Computed values

Calculations on RuNi3 [R-3m] with DFT-PBE yield a volume of 11.8 Å3/atom.
Calculations on Na2H4NiSe2O10 [P-1] (+1% biaxial strain in the (100) plane) with DFT-PBE yield a magnetic moment per atom of 0.11 μ_B/atom.
Calculations on a sheet of SnP2S6 (+4% biaxial strain in its plane) with hybrid DFT (HSE06) yield a calculated E_gap of 2.13 eV.
With rVV10, we obtain for iron(III) bromide (FeBr3) [R-3] ((0001) biaxial strain, ε = -2.4%) a lowest q = 0 optical phonon frequency ν_opt (minus sign if imaginary) of 47.43 1/cm.
With rev-vdW-DF2, we obtain for HgZnSe2 [R3m] a formation energy from the elements of -0.38 eV/atom.
Calculations on SnGe3Se3Te [Pm] with DFT (LDA) (remark: doubtful: it includes the strain energy of another functional's geometry) yield a formation energy from the elements of -0.20 eV/atom.
Calculations on SnTiMn2O6 [R3] with DFT-PBE yield a formation energy from the elements of -1.94 eV/atom.
Calculations on GeTaCSn [Pmm2] with MACE-MPA-0 (machine-learned potential) (remark: doubtful: it relaxed to a cell whose proportions differ from the given one's by over 8%) yield a lowest q = 0 optical phonon frequency ν_opt (minus sign if imaginary) of 40.17 1/cm.
Calculations on In2GaAl4Sb7 [Imm2] with PET-OMAD-S (machine-learned potential) yield a bulk modulus K of 47 GPa.
Calculations on ZnMg3Ge2O8 [R-3m] with MACE-MPA-0 (machine-learned potential) yield a Voigt–Reuss–Hill shear modulus of 84.70 GPa, an aggregate Young's modulus Y (VRH) of 215.5 GPa, a C11 of 278.5 GPa, a C12 of 103.6 GPa, a C13 of 91.98 GPa and a C33 of 288.0 GPa.
With r2SCAN+D3(BJ), we obtain for W2Mo2S3Te5 [Pm] a conduction-band effective mass of 0.66 m₀.
Calculations on Tl4Eu3Si6 [P-3m1] with PBE+U yield a magnetic moment per atom of 1.63 μ_B/atom.
Calculations on Zn4MgO5 [Cm] ((100) biaxial strain, ε = -2%) with AM05 yield a hole effective mass mh* harmonically averaged over directions of 0.563 m₀.
Calculations on TiWSe2Te2 [P-6m2] ((0001) biaxial strain, ε = +1.5%) with rev-vdW-DF2 yield an E(ε) − E(0) of 4.775 meV atom⁻¹ and a mean in-plane stress σ∥ (positive = tensile) of 2.154 GPa.
With DFT-PBE, we obtain for KGeAsF2 [P-6m2] (under 1.5 GPa pressure) an average DOS within approximately ±0.2 eV of the Fermi level of 0.448 states/eV per atom.
Calculations on TaY2AsO8 [Cm] ((100) biaxial strain, ε = -1%) with DFT (r2SCAN) yield a conduction-band effective mass of 1.49 m₀.
Calculations on SnSi3C2Ge2 [Pmm2] ((001) biaxial strain, ε = +0.8%) with MACE-MPA-0 (machine-learned potential) (remark: doubtful: it relaxed to a cell whose proportions differ from the given one's by over 8%) yield an E(ε) − E(0) of 0.698 meV atom⁻¹ and a mean in-plane stress σ∥ (positive = tensile) of 0.841 GPa.
With PET-OMAD-S (machine-learned potential), we obtain for ScInN2 [P-4m2] a C44 of 55.13 GPa, a Poisson's ratio νH in the Hill approximation of 0.357, a longitudinal sound velocity vl (polycrystalline) of 6.071 km/s, a vt (polycrystal) of 2.864 km/s and a Debye temperature (elastic) of 390.5 K.
Calculations on Nb2TiCN2 [P3m1] with DFT (LDA) yield a volume of 10.3 Å3/atom.
Calculations on theta-alumina ([010] axis strained uniaxially by +0.8%) with DFT (LDA) yield a conduction-band effective mass of 0.39 m₀.
Calculations on TaVHfN3 [P3m1] with DFT (LDA) yield an average DOS within approximately ±0.2 eV of the Fermi level of 0.555 states/eV per atom.
With DFT-PBE, we obtain for LiBaBi [P-62m] (+2% uniaxial strain along [0001]) (remark: without LO-TO splitting) a maximum zone-center phonon frequency (no LO-TO splitting) of 239 1/cm.
In the lab, Mn2Ti (P63/mmc) shows a formation enthalpy of -87 kJ/mol, or -0.3 eV per atom (give or take 0.023, at 298 K, by drop calorimetry). With DFT-PBEsol, we obtain for C14 Mn2Ti a formation energy from the elements of -0.33 eV/atom.
With DFT (r2SCAN), we obtain for RbH [Fm-3m] (on the lattice of CsH) a Voigt–Reuss–Hill shear modulus of 6.02 GPa, an aggregate Young's modulus Y (VRH) of 13.31 GPa, a C11 of 11.63 GPa, a C12 of 2.65 GPa and a C44 of 7.32 GPa.
With DFT-PBEsol, we obtain for SnZnMgO4 [Imma] (+3% equibiaxial strain in (001), other strain components zero) a conduction-band effective mass of 0.26 m₀.
Calculations on AlNiZr [P-62m] with DFT-PBEsol yield a calculated E_gap of 0.00 eV.
Calculations on In3SbBi2 [Pmm2] (-1% biaxial strain in the (001) plane) with PBE+D3 (remark: doubtful) yield an average DOS within approximately ±0.4 eV of the Fermi level of 0.262 states/eV per atom and an E(ε) − E(0) of 1.092 meV atom⁻¹.
With PBE+D3(BJ), we obtain for CdI2-type platinum diselenide ((0001) biaxial strain, ε = +2.4%) an average DOS within approximately ±0.2 eV of the Fermi level of 0.242 states/eV per atom, an E(ε) − E(0) of 13.39 meV atom⁻¹ and a mean in-plane stress σ∥ (positive = tensile) of 4.480 GPa.
Experiment gives CsF (Fm-3m) a highest zone-centre phonon of 127 cm⁻¹ (film, far-infrared transmission). With MACE-MPA-0 (machine-learned potential), we obtain for rock-salt cesium fluoride ((001) biaxial strain, ε = +3%) (remark: without LO-TO splitting) a maximum zone-center phonon frequency (no LO-TO splitting) of 125 1/cm.
Calculations on Zn2CaO3 [P3m1] with LAK yield a calculated smallest direct gap of 1.358 eV.
Calculations on hexagonal close-packed lanthanum with DFT (r2SCAN) yield an average DOS within approximately ±0.2 eV of the Fermi level of 1.888 states/eV per atom and an average vF of 3.557 10⁵ m/s.
With DFT (r2SCAN), we obtain for Ti4C3Si MAX phase (remark: doubtful) an average DOS within approximately ±0.4 eV of the Fermi level of 0.244 states/eV per atom.